DFT results

We ran GGA-PBEsol on the (11-20) surface of NbMoB4 in P6/mmm (6.2 Å film) and found that its density of states within about 0.2 eV of the Fermi energy is 0.261 states/eV per atom.
When a nanosheet of AlIn₂GaSe₄ (aluminum indium gallium selenide) is calculated with HSE06 (remark: doubtful: it includes the strain energy of another functional's geometry), the mixing energy relative to isostructural In₃GaSe₄ and Al₃GaSe₄ sheets is -4.367 meV/atom.
We ran HSE06 on WMoS₂Te₂ in P3m1 and found that its theoretical maximum bandgap in the neighbourhood of the Fermi energy is 0.858 eV and its theoretical HOMO-LUMO gap is 0.858 eV.
When In₄Sb₃As in P-43m is calculated with GGA-PBE (remark: doubtful: the k-mesh, or the interpolation on it, may be too coarse), the θ_D from elastic constants is 162.5 K.
We ran r²SCAN on the (10-10) surface of SnGe in P63/mmc (17.8 Å film) and found that its work function Φ is 4.31 eV.
When a neutral interstitial fluorine atom (Fᵢ) in monoclinic NaOH (24-atom cell) is calculated with GGA-PBEsol, the net spin magnetic moment per cell is 1 Bohr magnetons and the largest on-site spin moment is 0.067 Bohr magnetons.
When CoPdNi in P3m1 is calculated with PET-OMat-S (machine-learned potential), the bulk modulus B_0 is 182 GPa.
When the (100) face of Sc₄InN₅ (scandium indium nitride) in C2/m (18.4 Å film) is calculated with HSE06+D3(BJ), the conduction band minimum below the vacuum level is 3.18 eV.
We ran GGA-PBEsol on intermetallic Ir₁₁Ni in P-6m2 and found that its density of states within about 0.4 eV of the Fermi energy is 1.304 states/eV per atom.
We ran r²SCAN on Ag₃Sb (silver antimonide) in Pmm2 and found that its density of states within about 0.4 eV of the Fermi energy is 0.293 states/eV per atom.
We ran rVV10 on a nanosheet of PdPtTe₄O₁₀ in P-1 (1 layer) and found that its ionization energy is 4.28 eV.
When a thin film exposing the (110) face of WGeSi (about 9 Å thick, with Sn for the outermost Ge) is calculated with LDA, the work function Φ is 4.76 eV.
We ran PBEsol0 on nitrogen replacing oxygen (N(O)) in ZnO (zinc oxide) (25% N) and found that its theoretical maximum bandgap in the neighbourhood of the Fermi energy is 0.847 eV and its theoretical HOMO-LUMO gap is 0.000 eV. Experiment gives undoped ZnO (P63mc) a band gap of 3.44 eV.
We ran PBE+D3(BJ) on Hg substituting for Mg (site 2 of 2) in MgS in P63mc (1 in 16) and found that its theoretical maximum bandgap in the neighbourhood of the Fermi energy is 2.695 eV and its theoretical HOMO-LUMO gap is 2.695 eV.
When the (11-20) face of KTiPBr in R3m (7.5 Å film) is calculated with LDA (remark: doubtful: the cells may differ in a second way, such as a distortion that only some of them made, so their differences needn't come from the stated change), the largest on-site spin moment is 0.000 Bohr magnetons.
We ran GGA-PBE on Ag₂As₂S₃TeSe₂ in Cm and found that its mean atomic volume is 25.5 Å3/atom.
When iron replacing cobalt (Fe(Co)) (site 2 of 3) in Li₄Co₃OF₈ in Cm (1 in 9) is calculated with HSE03, the theoretical HOMO-LUMO gap is 2.281 eV, the net spin magnetic moment per cell is 28 Bohr magnetons and the largest on-site spin moment is 3.438 Bohr magnetons.
We ran r²SCAN+rVV10 on the (111) face of L12 YIn₃ (10.5 Å film) (remark: doubtful) and found that its density of states within about 0.2 eV of the Fermi energy is 0.431 states/eV per atom.
When nitrogen replacing oxygen (N(O)) (site 2 of 4) in CdZn₂O₃ (cadmium zinc oxide) in R3 (4.17% N) is calculated with GGA-PBEsol, the theoretical HOMO-LUMO gap is 0.000 eV.
We ran LAK on GaAl₆P₇ (gallium aluminum phosphide) in Cm and found that its theoretical maximum bandgap in the neighbourhood of the Fermi energy is 2.368 eV and its theoretical HOMO-LUMO gap is 2.368 eV.
When a neutral sulfur vacancy (V(S)) (site 3 of 3) in Mo₂S₃Te in P3m1 (24-atom cell) is calculated with LDA, the largest on-site spin moment is 0.000 Bohr magnetons.
When a neutral Mg interstitial in hcp Mg in P63/mmc (36-atom cell) is calculated with GGA-PBEsol, the greatest distance moved by any host atom is 0.999 Å.
We ran GGA-PBE on the (100) face of Ge₄S₃Se₅ in C2 (15.3 Å film) and found that its conduction band minimum below the vacuum level is 4.35 eV.
When D022 VPt₃ is calculated with GGA-PBEsol, the a-axis lattice constant is 3.842 Å, the lattice parameter c is 7.824 Å, the ρ is 18.29 g cm⁻³, the average nearest-neighbour interatomic distance is 2.717 Å and the shortest interatomic distance is 2.717 Å. Experimentally, VPt3 (I4/mmm) has a = 3.861, c = 7.824 Å (diffraction).
When NbSiC2 in Cm is calculated with GGA-PBE, the mean separation ⟨d⟩ between silicon and its 4 closest neighbors is 1.894 Å and the mean separation ⟨d⟩ between niobium and its 4 closest neighbors is 2.158 Å.
When Pb₂TiVO₆ (lead titanium vanadium oxide) in P4/mmm is calculated with WC, the density of states within about 0.4 eV of the Fermi energy is 0.259 states/eV per atom.
We ran MACE-MPA-0 (machine-learned potential) on Na₂Li₄MnCl₈ (sodium lithium manganese chloride) in I4/mmm and found that its mean atomic volume is 20.7 Å3/atom.
When a neutral silicon vacancy (V(Si)) in alpha-cristobalite SiO₂ in P4₁2₁2 (24-atom cell) is calculated with GGA-PBE, the net spin magnetic moment per cell is 4 Bohr magnetons and the largest on-site spin moment is 0.923 Bohr magnetons.
When a nanosheet of MnFeSe₂ (manganese iron selenide) in P-4m2 (4 layers) is calculated with GGA-PBEsol, the work function Φ is 4.29 eV.
We ran GGA-PBEsol on a neutral nitrogen vacancy (V(N)) (next to 4 Hf and 2 Ti) in TiHfCN in I-4m2 (32-atom cell) and found that its density of states within about 0.4 eV of the Fermi energy is 0.299 states/eV per atom.
We ran r²SCAN+SOC on the (001) face of Hf₂TiCN₂ in I4/mmm (20.6 Å film) and found that its density of states within about 0.2 eV of the Fermi energy is 0.264 states/eV per atom.
We ran GGA-PBEsol on a neutral scandium-on-indium antisite defect (Sc(In)) in ScInGa₂O₆ (scandium indium gallium oxide) in R3 (40-atom cell, from the pure elements) and found that its energy of formation is -4.90 eV.